When V_In^{×} (site 4 of 4) in tetragonal In7As5Sb2 in I-4m2 (28-atom simulation cell, with respect to the elemental phases) is calculated with PET-MAD-S 1.6 (machine-learned potential), the formation energy E_f is 3.92 eV.
When W_Zr (next to 6 N) in tetragonal HfZr3CN3 in P4mm (1 in every 12 substituted) is calculated with HSE12, the N(E) within ~0.4 eV of EF is 0.225 states/eV per atom.
When Nb_Ti (next to 2 As and 10 Ti) in tetragonal Ti3As in I-4 (1 in every 24 substituted) is calculated with HISS, the N(E) within ~0.4 eV of EF is 0.453 states/eV per atom.
When the (001) facet of orthorhombic Zr3Sn in Cmcm (10.3 Å thin film) is calculated with r2SCAN+SOC (remark: doubtful: it includes the strain energy of another functional's geometry), the γ_surf is 1.56 J m-2.
We ran r2SCAN+SOC on Al_Si (site 2 of 3) in orthorhombic Y2RuIr3Si4 in C222 (1 in every 12 substituted) and found that its N(E) within ~0.4 eV of EF is 0.460 states/eV per atom.
When Ag_Sr (site 2 of 2) in alpha-strontium metasilicate (1 in every 6 substituted) is calculated with vdW-DF-C09, the total magnetization of the cell is 1 Bohr magnetons and the largest local magnetic moment (spin contribution) is 0.425 Bohr magnetons.
When orthorhombic CsAuZnSe2 in Cmme is calculated with SevenNet-0 (machine-learned potential), the E_f is -0.74 eV per atom.
When a neutral Y vacancy in Y2PdGa7 in P-4m2 (30-atom cell) is calculated with DFT-HSE06, the N(E) within ~0.4 eV of EF is 0.249 states/eV per atom.
We ran DFT-r2SCAN on Sc2VAsO8 in I-4m2 and found that its cell volume per atom is 11.7 Å³/atom.
We ran DFT-PBEsol on the (100) facet of tetragonal IrPdGe in P4/nmm (9.6 Å thin film) and found that its work function φ is 5.02 eV.
We ran r2SCAN0 on GaAl7N7As in Pm (remark: doubtful) and found that its calculated largest spacing between adjacent energy levels near the Fermi level is 1.637 eV.
When Ge_C (site 1 of 2) in rhombohedral Si6C in R3m (1 in every 8 substituted) is calculated with DFT-HSE06 (remark: doubtful: it includes the strain energy of another functional's geometry), the substitution energy is -1.98 eV.
When rhombohedral AlSnS2 in R-3m is calculated with HISS, the N(E) within ~0.2 eV of EF is 0.142 states/eV per atom.
We ran DFT-r2SCAN on S_Se in tetragonal Ni5InSe in P4/mmm (1 in every 4 substituted) and found that its a is 3.721 Å, its cell parameter along the c axis is 6.467 Å, its ⟨dNN⟩ (dopant site, 8-fold coordination) is 2.247 Å and its volumetric strain based on volume per atom is -1.495 %.
When Li substituting for Zn (next to 2 Pd and 10 Zn) in PdZn8 in I4/mmm (1 in 24) is calculated with WC, the N(E) within ~0.4 eV of EF is 0.243 states/eV per atom.
When V_Si^{×} in monoclinic Sn2GeSiO8 in P2/m (48-atom supercell) is calculated with DFT-PBEsol (remark: doubtful: the moment doesn't fit the electron count, so bands are partly filled on this k-mesh), the total magnetization of the cell is 3.889 Bohr magnetons and the largest local magnetic moment (spin contribution) is 0.471 Bohr magnetons.
We ran WC on the (10-10) surface of Ba6Pt2Au in P-31m (6.8 Å film) and found that its N(E) within ~0.2 eV of EF is 0.513 states/eV per atom.
We ran DFT-HSE06 on monoclinic In3Al2P4Sb in Cm and found that its calculated largest spacing between adjacent energy levels near the Fermi level is 1.076 eV and its calculated highest occupied to lowest unoccupied eigenvalue gap is 1.076 eV.
We ran DFT-HSE06 on V_Ru^{×} in tetragonal Cs2RuCl5Br in I4mm (36-atom supercell) and found that its total magnetization of the cell is 6 Bohr magnetons and its largest local magnetic moment (spin contribution) is 1.650 Bohr magnetons.
When Hf_Cu in stannite-type copper zinc germanium selenide (1 in every 8 substituted) is calculated with DFT-HSE06 (remark: doubtful: it includes the strain energy of another functional's geometry), the substitution energy is 0.82 eV.
When Mg substituting for Zn in ScCo2ZnGe2 in P-3m1 (1 in 6) is calculated with r2SCAN+rVV10, the N(E) within ~0.4 eV of EF is 0.610 states/eV per atom.
When the (100) facet of orthorhombic Cr5Al in Cmmm (8.2 Å thin film) is calculated with DFT-PBEsol (remark: doubtful), the work function φ is 4.94 eV.
When L12 Pt3Sn in Pm-3m is calculated with SG4, the N(E) within ~0.4 eV of EF is 0.351 states/eV per atom.
Experimentally, K4ZnP2 (R-3m) has a volume of 34.53 Å³/atom (diffraction). When rhombohedral K4ZnP2 in R-3m is calculated with MACE-MPA-0 (machine-learned potential), the cell volume per atom is 34.2 Å³/atom.